DFT results

Calculations on CaMo2O7 (Cmc2_1) with r2SCAN+U yield a computed minimum direct band gap of 2.23 eV.
With r2SCAN+D3, we obtain for monoclinic SrBiO3 a formation energy per atom of -2.1 eV/atom.
With DFT (r2SCAN), we obtain for Co3Ni (P6_3/mmc) a total magnetic moment per atom of 1.5 μ_B/atom.
Calculations on RbOsO3 (R-3m) with DFT (r2SCAN) yield a highest magnetic moment on any atom of 1.07 Bohr magnetons, a saturation magnetic polarisation J_s of 0.00 T and an energy by which FM order is favored over the best competing order of -165 meV per magnetic atom.
With r2SCAN+D4, we obtain for Zr4OCl4 (R-3m) a formation energy per atom of -2.0 eV/atom.
Calculations on InO(OH) (Pmn2_1) with r2SCAN+rVV10 yield a volume per atom of 10 Å³/atom. Experimentally, it has a volume of 9.80 Å³/atom (diffraction).
Calculations on Rb2HgCoF6 (Fm-3m) with r2SCAN+U yield a highest magnetic moment on any atom of 2.62 Bohr magnetons, a saturation magnetic polarisation J_s of 0.00 T and an energy by which FM order is favored over the best competing order of -8.8 meV per magnetic atom.
Calculations on NaCu2SbS4 (I-42m) with hybrid DFT (HSE06) yield a volume per atom of 22 Å³/atom.
With r2SCAN+U, we obtain for Na2Ni2TiO5 (Cm) a formation energy per atom of -2.0 eV/atom.
With RPBE, we obtain for Ag3Mg8Al3S14 (P2_1) (compare: mixture) a V_RPBE of 23.57 Å³/atom and an E_form (GGA-RPBE) of -1.108 eV/atom.
Calculations on Li3AgC4 (C2/m) with hybrid DFT (HSE06) yield a computed E_g of 3.5 eV.
Calculations on CoVO3 (P-1) with r2SCAN+U yield a formation energy per atom of -2.0 eV/atom.
Calculations on MnGa3 (Pm-3m) with DFT (r2SCAN) yield a formation energy per atom of 0.0 eV/atom.
With DFT-PBE, we obtain for WC-type NbN a volume per atom of 11 Å³/atom. When it is measured, the volume is 10.44 Å³/atom (diffraction).
Calculations on beta-Ag2Te (P2_1/c) with DFT-PBEsol yield a formation energy per atom of 0.0 eV/atom. When it is measured, the formation enthalpy is -37.2 kJ/mol, or -0.129 eV/atom (298 K).
With DFT (r2SCAN), we obtain for NaFe(CN2)2 (Pnnm) a formation energy per atom of -0.2 eV/atom.
Calculations on Sr2CaMoO6 (R3) with hybrid DFT (HSE06) yield a computed E_g of 4.2 eV. Experiment gives Sr2CaMoO6 (P21/c) a band gap of 2.7 eV (powder, diffuse reflectance).
With DFT (r2SCAN), we obtain for Cs2NiMnF6 (R-3m) a formation energy per atom of -2.8 eV/atom.
With hybrid DFT (HSE06), we obtain for AuAlS2 (P3m1) a computed E_g of 2.2 eV.
With DFT-PBE, we obtain for Hf2GeN2S2 (R-3m) a formation energy per atom of -1.2 eV/atom.
Calculations on LiI (Pnma) with DFT-PBE yield a total magnetic moment per atom of 0.0 μ_B/atom.
With hybrid DFT (HSE06), we obtain for Na2ZnSiS4 (Pc) a computed E_g of 4.3 eV.
Calculations on RbTl5S3 (Cm) with r2SCAN+rVV10 yield a computed E_g of 1.5 eV.
With DFT (r2SCAN), we obtain for TlZrF5 (P2_1/c) a formation energy per atom of -3.5 eV/atom.